DFT results

crystal, symmetry, method, bulk modulus [GPa], lab value
CsAg3Hg2SnAs4Te2Se10, C2, r2SCAN+rVV10, 25, -
PrCu2Al3, #191, r2SCAN, 103, -
MnOs3Al2, #164, r2SCAN, 263, -
Na8Li(CN2)3(N3)3, #123, r2SCAN, 37, -
BN, P63/mmc, r2SCAN, 128, bulk modulus = 36.5 GPa (hexagonal)
Cu2SCl, #115, r2SCAN, 63, -
NaCa3Nb4N8, #166, r2SCAN, 194, -
Ta3Co2Ni4Zn3, #164, r2SCAN, 202, -
Cu5MgO8, #119, r2SCAN+U, 175, -
InMoO3, #148, r2SCAN+U, 189, -
WSeS, P-6m2, r2SCAN+D4, 53, -
CaYSi4, #119, r2SCAN, 78, -
Cd4Si2O7F2, P21/c, r2SCAN, 108, -
SrTiPd2Sb2, I-42d, r2SCAN, 84, -
melanotekite (Pb2Fe2Si2O9), -, r2SCAN+U, 88, -
ordered LiIn1.75Al0.25GeSb, #160, r2SCAN+rVV10, 49, -
Cs2CdSn, #84, r2SCAN+rVV10, 12, -
Mg5Fe(CO3)6, #147, r2SCAN, 119, -
Sn3Ge5Si2O20, Cmm2, r2SCAN, 245, -
Ra8Hg4Sn3Bi, #25, r2SCAN, 24, -
KScO2, #166, r2SCAN, 109, -
Cu2MoO4, #13, r2SCAN+U, 70, -
Tl2Ni2O7, #227, r2SCAN+U, 206, -
K2AlOHF5, #3, r2SCAN+rVV10, 33, -
CaLu2O4, #62, r2SCAN, 127, -
In2Ga3O6N, #186, r2SCAN, 195, -
rock-salt BaTe, Fm-3m, r2SCAN, 31, bulk modulus = 29.4 GPa
FeCrO3, #161, r2SCAN+U, 224, -
Sc4Ru3Sn, #229, PBEsol, 139, -
CuBe4CoO6, #166, r2SCAN+U, 216, -
Ti5Ag2C3, #166, PBEsol, 152, -
ZnSiAs2 (zinc silicon arsenide), #26, r2SCAN+rVV10, 79, -